DFT results

In experiments on ZnTe (F-43m), the volume is 28.08 Å³/atom (diffraction). AM05 gives rock salt ZnTe a cell volume per atom of 22 Å^3/atom.
revPBE predicts that NiMnSr2O6 (P4/mmm) (remark: doubtful) has a total magnetic moment per atom of 0.3 Bohr magnetons per atom.
As measured, unstrained PbSnO3 (Fd-3m) has a band gap of 2.8 eV (powder, UV-vis diffuse reflectance). HSEsol gives PbSnO3 (Pm-3m) (on the lattice of PbTiO3) a calculated Eg (direct) of 4.045 eV.
PBE+D3(BJ) predicts that wurtzite GaSb (P63mc) (-3% biaxial strain in the (10-10) plane) has a strain energy of 19.06 meV per atom and an average in-plane stress (tensile positive) of -3.538 GPa.
Experiment gives PtCo (CuAuI type, P4/mmm) an ordered moment of 1.6 μB (for Co, atomically ordered). DFT (LDA) predicts that PtCo (Pmma) has a density of states within about 0.2 eV of the Fermi energy of 1.043 states/eV per atom, a Fermi-surface average of vF of 3.175 10⁵ m/s, a spin polarization around the Fermi energy of -57.45 % and a maximum local spin moment of 1.898 Bohr magnetons.
DFT-PBE gives LiCuHBr (R3m) (remark: doubtful) a directional harmonic mean hole mass ⟨1/mh*⟩⁻¹ of 2.753 m_0.
Measurements on HfO2 (monoclinic, P21/c) find a band gap of 5.7 eV. DFT-PBE predicts that HfO2 (P42/nmc) has a calculated energy band gap of 4.5 eV.
PET-OMat-S (machine-learned potential) predicts that Al6Pt3Ir (P3m1) has a B0 of 153 GPa.
revPBE gives PtPdTe2 (P-3m1) (at 1 GPa) a density of states within about 0.2 eV of the Fermi energy of 0.539 states/eV per atom.
DFT-PBEsol gives IrAgCuAl9 (P4mm) a density of states within about 0.4 eV of the Fermi energy of 0.343 states/eV per atom.
DFT-PBE predicts that GaNaSe2 (I-42d) has a cell volume per atom of 28 Å^3/atom.
r2SCAN+D3(BJ) predicts that In4SeS3 (P1) (biaxially strained by -1.5% in the (001) plane) has a calculated energy band gap of 1.3 eV.
DFT-PBE predicts that Mn3Ir2Al3 (P-6m2) (+1% uniaxial strain along [0001]) has a cell volume per atom of 15 Å^3/atom.
SevenNet-l3i5 (machine-learned potential) predicts that Al2Nb3Ti3C4 (P-3m1) has a C44 of 76.24 GPa.
RPBE gives GaZn4CdOs2 (R-3m) a heat of formation of 0.3 eV/atom.
DFT-PBEsol gives Zr3HfO8 (Pmm2) (uniaxial [010] strain of +1%) a strain energy of 0.729 meV per atom and a uniaxial stress (tension positive) of 2.310 GPa.
PET-OMAD-S (machine-learned potential) gives Sc2GaAlO6 (P-6m2) (at 12 GPa) a cell volume per atom of 10 Å^3/atom.
DFT-PBE gives Ho9V4Ge (P63/mmc) a heat of formation of 0.1 eV/atom.
revPBE predicts that RuNi7 (Fm-3m) has a calculated energy band gap of 0.0 eV.
revPBE predicts that GeCr2SiSe6 (R3) (remark: doubtful: it includes the strain energy of another functional's geometry) has a heat of formation of -0.4 eV/atom.
r2SCAN+rVV10 gives Mo4S3Te5 (Cm) (remark: doubtful: the gap is so narrow that the bands may be inverted) a directional harmonic mean hole mass ⟨1/mh*⟩⁻¹ of 1.034 m_0.
rigid-ion Morse (force field) gives ZnBaO2 (P3_121) (biaxially strained by +0.75% in the (0001) plane) a strain energy of 0.661 meV per atom and an average in-plane stress (tensile positive) of 0.842 GPa.
MACE-MPA-0 (machine-learned potential) predicts that SnHgMn2 (Pmmm) (biaxially strained by +1.5% in the (100) plane) has a cell volume per atom of 19 Å^3/atom.
revPBE+D3 predicts that GeSiO4 (C2221) (+3% biaxial strain in the (001) plane) has a calculated Eg (direct) of 3.925 eV.